DFT-HSE06 gives tetragonal MgCu2Ga [P4/mmm] a lowest zone-centre optic mode frequency (negative when imaginary) of 78.44 cm⁻¹.

vdW-DF-cx predicts that Ni5AsTe2 [I4/mmm] (remark: doubtful: it includes the strain energy of another functional's geometry) has an E_form of -0.21 eV/atom.

DFT-r2SCAN gives SnSi5 [Imm2] (-3% uniaxial strain along [001]) an E_strain of 7.063 meV atom⁻¹ and a uniaxial stress σ (positive in tension) of -3.305 GPa.

PET-OMat-S (machine-learned potential) gives hexagonal Cd2HgS3 [P63mc] an E_form of -0.47 eV/atom.

optB88-vdW gives HfCdGa2 [P4/mmm] (remark: without LO-TO splitting) a highest Γ-point phonon frequency of 196 cm⁻¹.

DSH predicts that monoclinic calcium monoaluminate [P21/m] (-0.8% biaxial strain in the (001) plane) has a computed electronic band gap of 8.76 eV.

MACE-MPA-0 (machine-learned potential) predicts that tetragonal Al2CTe [P-4m2] (remark: doubtful: it relaxed to a cell whose proportions differ from the given one's by over 8%) has an E_form of -0.10 eV/atom.

PET-OMat-S (machine-learned potential) predicts that CaLaCeZn [I4/mmm] has an atomic volume of 32.4 Å^3/atom.

rev-vdW-DF2 predicts that rhombohedral boron monoselenide [R-3m] (-2% biaxial strain in the (0001) plane) has an atomic volume of 15.8 Å^3/atom.

DFT-PBEsol gives orthorhombic VCr3B2 [Fmm2] an atomic volume of 9.4 Å^3/atom.

DFT-r2SCAN predicts that rhombohedral Sc2InAlN4 [R-3m] (+1.5% biaxial strain in the (0001) plane) has an E_strain of 7.280 meV atom⁻¹ and a mean in-plane stress (negative in compression) of 7.237 GPa.

In the lab, LaCuO2 (R-3m) shows a volume of 18.10 Å³/atom (diffraction). DFT (LDA) predicts that delafossite LaCuO2 [R-3m] has an atomic volume of 17.2 Å^3/atom.

HISS+SOC gives monoclinic K2NaInI4 [P2/m] (+1.5% uniaxial strain along [010], other dimensions held) a computed electronic band gap of 3.57 eV.

DFT-PBEsol predicts that trigonal CaLa2Te3 [P-3m1] (+1.8% shear strain between [0001] and [1-100]) has a N(E) within ~0.2 eV of E_F of 0.491 states/eV per atom, an E_strain of 1.465 meV atom⁻¹ and a τ_shear of 0.815 GPa.

DFT-PBEsol gives tetragonal NbRh2Al [P4/mmm] a bulk modulus K of 229 GPa.

DFT-HSE06 gives tetragonal CuIn2AsTe2 [I-4m2] an atomic volume of 29.8 Å^3/atom.